DFT results

Crystal  Symmetry  Case  experiment  Theory  Result
breithauptite (nickel antimonide)  -  -  density = 8.639 g/cm³ (breithauptite, niccolite type, 298 K, X-ray diffraction)  revTPSS  density ρ 8.77 g cm⁻³; N(EF) 0.53 per eV per atom
La2Rh2Sn  C2/c  (021) surface  -  DFT-r2SCAN  E_vac − EF 3.14 eV
tetragonal tristrontium aluminate  I4/mmm, #139  -  -  DFT-HSE06  static relative permittivity 12.7
orthorhombic vanadium boride (V5B6)  Cmmm, #65  (131) surface  -  DFT-r2SCAN  E_vac − EF 4.67 eV
triclinic Cu3Ge5K2O14  P-1, #2  -  -  Boltzmann equation in r²SCAN+U  proportion of κ_lat due to intermode phonon tunnelling at room temperature (Boltzmann transport, r²SCAN+U) 21.05 %; mean phonon Γ/ω at room temperature (r2SCAN+U BTE) 3.33 %
willemite (zinc silicate)  -  gap: own, wavelength: 589, thickness: 500  refractive index = 1.691 (willemite, at 589 nm), size of the birefringence = 0.02 (rhombohedral)  r²SCAN with independent particles and r²SCAN's gap, at long wavelengths  long-wavelength refractive index (IPA) 1.73; static birefringence Δn (IPA) 0.022
Sc3IrB7  Cmcm  -  -  DFT-r2SCAN  formation energy per atom -0.80 eV atom⁻¹
monoclinic lithium palladium oxide (Li2PdO3)  C2/m, #12  -  -  DFT-r2SCAN  density ρ 5.18 g cm⁻³; decomposition energy (negative if stable) -82 meV atom⁻¹; cohesion energy 4.07 eV atom⁻¹
cubic copper aluminum sulfide (CuAl5S8)  F-43m, #216  -  -  DFT-r2SCAN  modulus of rigidity (G) 51 GPa; modulus of elasticity 130 GPa
Sc3Te2Se2  C2/m  spin-orbit: if heavy  -  the Boltzmann equation for a metal (on r²SCAN's electron-phonon coupling, with PBEsol's spin-orbit correction)  ρph(300 K) 82.60 μΩ cm; r2SCAN electron-phonon resistivity at room temperature in the lowest-resistivity direction, including any SOC correction 57.17 μΩ cm; resistivity anisotropy ρ_max/ρ_min (r2SCAN, with any spin-orbit correction) 4.78; r2SCAN electron mean free path at room temperature, including any spin-orbit correction 5.3 nm; Drude momentum relaxation time of electrons at room temperature in r2SCAN, with any spin-orbit coupling correction included 15.5 fs; 300 K resistivity of 8-nm-wide square nanowires from r2SCAN, corrected for spin-orbit interaction where applicable 75.3 μΩ cm
orthorhombic S2SeZn3  Fdd2, #43  -  -  r²SCAN+rVV10  phonon mean-free-path at a normalised accumulated thermal conductivity of 0.5 at room temperature (Peierls–Boltzmann equation, r²SCAN) 309.1 nm; direction-averaged phonon thermal conductivity of the isotopically pure crystal at room temperature from the Boltzmann transport equation with r2SCAN 16.78 W/mK; proportion of heat-carrying phonon scattering due to four-phonon interactions in an r2SCAN BTE calculation at room temperature 15.9 %
tetragonal titanium tin oxide (Ti6Sn2O)  I4/mmm, #139  -  -  DFT-r2SCAN  largest local moment 0.51 μB; saturation magnetisation μ_0M_s 0.00 T; magnitude of the spin polarisation P at the Fermi energy 0.00 %; lowest energy among non-FM spin configurations, referenced to FM -81 meV per magnetic atom
orthorhombic GePtSe  Pca2_1, #29  -  -  MPB, on r²SCAN+rVV10 with the gap of HSE06  smallest centre-to-centre separation of a waveguide pair at λ = 1550 nm 733 nm
tetragonal hafnium silicon selenide  P4/nmm, #129  -  -  DFT-PBEsol  ω_log 20.9 meV; λ⟨ω²⟩ 123 meV²
tetragonal silver cadmium gallium telluride (AgCdGaTe3)  I-42d, #122  -  -  DFT-HSE06  calculated E_gap 1.15 eV
orthorhombic bismuth aluminum sulfide (Bi3AlS6)  Cmc2_1, #36  -  -  r²SCAN+rVV10  density ρ 5.77 g cm⁻³; decomposition energy (negative if stable) 34 meV atom⁻¹; cohesion energy 3.59 eV atom⁻¹
LiNb2O5  Cmcm  (100) surface  -  DFT-r2SCAN  surface energy per unit area 0.84 J m⁻²
orthorhombic S3Sb4Se3  Pmc2_1, #26  -  S3Sb4Se3 (alloy, Pnma): band gap = 1.33 eV (nanostructure, optical absorption)  HSE06+D3  calculated E_gap 1.40 eV
trigonal BaLi2MnO8V2  P-3, #147  -  -  r²SCAN+U  formation energy per atom -2.63 eV atom⁻¹
rhombohedral potassium lanthanum telluride (KLaTe2)  R-3m, #166  -  -  AMSET without the carriers' screening of phonons (r²SCAN's bands fitted to HSE06's, with spin-orbit coupling)  electron mobility at 900 K (AMSET) 6 cm²/(V s); AMSET power factor at 900 K and optimal electron doping 8.7 μW/(cm K²); AMSET-predicted Seebeck coefficient α at 900 K for 10¹⁹ cm⁻³ electron doping -473 μV K⁻¹; ZT at optimal n-type doping (T = 900 K, assumed κL) 0.58; electron drift mobility along the second-best axis at T = 900 K from AMSET 7 cm²/(V s); electron POP scattering rate at 900 K (undoped crystal) 500.2 per ps
orthorhombic SmSnBi intermetallic  Cmcm, #63  (150) surface  -  r²SCAN+rVV10  surface energy per unit area 0.93 J m⁻²
MoO3  Pbcn  -  MoO3 (Pnma): electronic permittivity = 5.7  DFT-PBEsol  ε∞ 6.19; frequency of the softest optical mode at the Brillouin-zone center -19 cm-1; highest phonon frequency at Γ with the non-analytical term correction 1017 cm-1
triclinic calcium ruthenium oxide (CaRuO4)  P-1, #2  -  -  Meep, on r²SCAN with the gap of HSE06  wire-grid polarizer extinction ratio at 248 nm 17.4 dB; WGP transmittance at 248 nm 55 %
orthorhombic SeSi2  Ama2, #40  -  -  DFT-r2SCAN  r2SCAN-calculated ε_inf 12.08
monoclinic copper cadmium gallium sulfide (CuCdGaS3)  Cc, #9  temperature: 300  -  r²SCAN+rVV10  c-axis κ_lat at room temperature from first-principles Boltzmann transport (r²SCAN) 4.60 W/mK
monoclinic Co4ZnGa11 intermetallic  P2/m, #10  -  -  DFT-r2SCAN  modulus of rigidity (G) 67 GPa; modulus of elasticity 168 GPa
orthorhombic Ca3Ir2Sn2 intermetallic  Pbcm, #57  -  -  r²SCAN+rVV10  formation energy per atom -0.68 eV atom⁻¹
monoclinic mercury cadmium sulfide (HgCd2S3)  Cc, #9  -  -  PBEsol, with HSE06's band energies  ambipolar electron-hole mobility 79 cm²/(V s)
spinel magnesium indium sulfide  -  -  -  DFT-r2SCAN  κ_lat along the a axis at room temperature from the phonon Boltzmann equation in r2SCAN 6.68 W/mK; b-axis κl at room temperature obtained by solving the BTE with the r²SCAN functional 6.68 W/mK; c-axis κ_lat at room temperature from first-principles Boltzmann transport (r²SCAN) 6.68 W/mK; phonon mean-free-path at a normalised accumulated thermal conductivity of 0.5 at room temperature (Peierls–Boltzmann equation, r²SCAN) 141.4 nm; direction-averaged phonon thermal conductivity of the isotopically pure crystal at room temperature from the Boltzmann transport equation with r2SCAN 6.70 W/mK; proportion of heat-carrying phonon scattering due to four-phonon interactions in an r2SCAN BTE calculation at room temperature 8.0 %
beta-zinc molybdate  -  -  ZnMoO4 (P-1): formation enthalpy = -1139.7 kJ/mol  r²SCAN+U  formation energy per atom -1.90 eV atom⁻¹
rhombohedral yttrium scandium oxide (Y3ScO6)  R3, #146  -  -  r²SCAN+rVV10  density ρ 4.96 g cm⁻³; decomposition energy (negative if stable) 57 meV atom⁻¹; cohesion energy 7.30 eV atom⁻¹
tetragonal yttrium nickel silicide (YNi2Si2)  I4/mmm, #139  -  -  r²SCAN+rVV10  hyperbolic window width ΔE 0.00 eV; metric chroma (C*) 8; lightness index L* 70; colour coordinate a* 8; CIELAB b* 2; minimum ħω_p over polarizations 4.61 eV